Simulation summary

crystal; space group; functional; bulk modulus [GPa]; expt.
TiTcO4 (titanium technetium oxide); I-4m2; r²SCAN+U; 183; -
tetragonal Cr2FeO4; -; r²SCAN+U; 193; Cr2FeO4 (Fd-3m): bulk modulus = 203.7 GPa (298 K, adiabatic)
NaMgSiF7; Imma; r2SCAN meta-GGA; 58; -
ZnCuIr2MgY; Cm; r2SCAN meta-GGA; 149; -
Pd3S (palladium sulfide); Cmcm; r2SCAN meta-GGA; 126; -
CoNb8N9 (cobalt niobium nitride); P-6m2; DFT (PBEsol); 301; -
Re3IrN (rhenium iridium nitride); P-6m2; r2SCAN meta-GGA; 407; -
WMoCr2C4; R-3m; r2SCAN meta-GGA; 298; -
TiTaFe6 intermetallic; R-3m; r2SCAN meta-GGA; 163; -
TlCd5O7H6F5; P1; r²SCAN+rVV10; 95; -
Li2Mn2CoRhSb2; P-4m2; r2SCAN meta-GGA; 110; -
Ac2MoO5 (actinium molybdenum oxide); Pnma; r2SCAN meta-GGA; 98; -
Zr3FeCo2N (zirconium iron cobalt nitride); Fd-3m; r2SCAN meta-GGA; 166; -
BeMoO4 (beryllium molybdenum oxide); P-1; r²SCAN+rVV10; 26; -
Ca3Cr2O7 (calcium chromium oxide); Cmc21; r²SCAN+U; 164; -
ThC (thorium carbide); P-3m1; DFT (PBEsol); 139; ThC (Fm-3m): bulk modulus = 125 GPa
FeCoMg2LiS5; P1; r2SCAN meta-GGA; 54; -
tulameenite (CuPt2Fe); -; r2SCAN meta-GGA; 221; -
Ca5ZnO6 (calcium zinc oxide); C2/m; r2SCAN meta-GGA; 124; -
Ca2W2O7; I41/a; r²SCAN+U; 155; -
LiAl(CO3)2·10H2O; P-1; r²SCAN+rVV10; 30; -
S6O18; P-1; r²SCAN+D4; 12; -
NbFeAgLiO5; C2; r2SCAN meta-GGA; 112; -
V6PS; Pm-3; r2SCAN meta-GGA; 220; -
perovskite YLaO3; -; r2SCAN meta-GGA; 144; -
pyrochlore V2Lu2O7; -; r2SCAN meta-GGA; 219; -
MnPd2Al6 intermetallic; I4/mmm; r2SCAN meta-GGA; 99; -
Zr2Ir3Pt3 intermetallic; Pmmm; DFT (PBEsol); 276; -
ScIr2; Cmmm; r2SCAN meta-GGA; 218; -
CoFe3BaKAs4; Ccc2; r2SCAN meta-GGA; 49; -
CaCu5-type Ni5La; P6/mmm; r2SCAN meta-GGA; 147; bulk modulus = 137.4 GPa (ultrasound)
CuNi4O5 (copper nickel oxide); I4/m; r²SCAN+U; 207; -